1. Sn2K2Si2O7 (space group P-3m1, trigonal): PBE density 3.748 g/cm³, mean distance to the nearest neighbour 1.921 Å, lattice constant a 5.635 Å, lattice constant c 7.795 Å, mean distance from the Sn site to its 3 nearest neighbours 2.114 Å
2. BaSrCd4Sb4 (space group P2/m): PBE density 5.955 g/cm³, mean distance to the nearest neighbour 3.025 Å, lattice constant a 8.015 Å, lattice constant b 4.837 Å, lattice constant c 8.356 Å, β of the conventional cell 90.06 °
3. rubidium tantalate (RbTaO3) (space group Pm-3m, cubic): PBE density 7.747 g/cm³, mean distance to the nearest neighbour 2.203 Å, lattice constant a 4.069 Å, shortest distance from Ta to another atom 2.035 Å; vs observed: a = 4.041 Å (300 K, synchrotron powder XRD)
4. ordered GeZr0.5Hf0.5O3 (space group Amm2, orthorhombic): r2SCAN density 6.079 g/cm³, mean distance to the nearest neighbour 1.940 Å, lattice constant a 8.000 Å, lattice constant b 5.790 Å, lattice constant c 6.027 Å, mean distance from the Hf site to its 4 nearest neighbours 2.012 Å